DFT results

| Crystal | Space group | Theory | Remark | Result | lab value |
|---|---|---|---|---|---|
| ZnHg2S3 | P3m1, #156 | HSE06 | - | theoretical direct band gap 0.97 eV; theoretical band gap in the presence of spin-orbit coupling 0.96 eV; theoretical smallest same-k valence-to-conduction gap with SOC 0.96 eV | - |
| NiIr2O6 | P42/mnm | HSE06 | - | theoretical direct band gap 0.75 eV | - |
| GdCsTe2 | P6_3/mmc, #194 | HSE06 | - | theoretical direct band gap 1.98 eV; theoretical band gap in the presence of spin-orbit coupling 1.72 eV | - |
| Nd2(C2O4)(HPO3)2·4H2O | P-1, #2 | HSE06 | 4f levels left out | theoretical direct band gap 5.62 eV | - |
| AgV2(PO4)(P2O7) | C2/c | HSE06 | - | theoretical direct band gap 2.89 eV | - |
| Ca2SI2 | R-3m, #166 | r2SCAN+rVV10 | - | theoretical direct band gap 3.70 eV; theoretical band gap in the presence of spin-orbit coupling 2.76 eV | - |
| ZnCdSe2 | Pmn2_1, #31 | GW (G0W0 from r2SCAN) | - | theoretical direct band gap 2.09 eV; quasiparticle renormalization factor Z at the VBM 0.78; QP weight at the CBM 0.81; theoretical band gap in the presence of spin-orbit coupling 2.01 eV; theoretical smallest same-k valence-to-conduction gap with SOC 2.01 eV | ZnCdSe2 (alloy, F-43m): band gap = 2.1 eV (experimental value quoted from Adachi's 2009 compilation) |
| ZnCsO | Immm, #71 | HSE06 | - | theoretical direct band gap 1.85 eV; theoretical band gap in the presence of spin-orbit coupling 1.85 eV | - |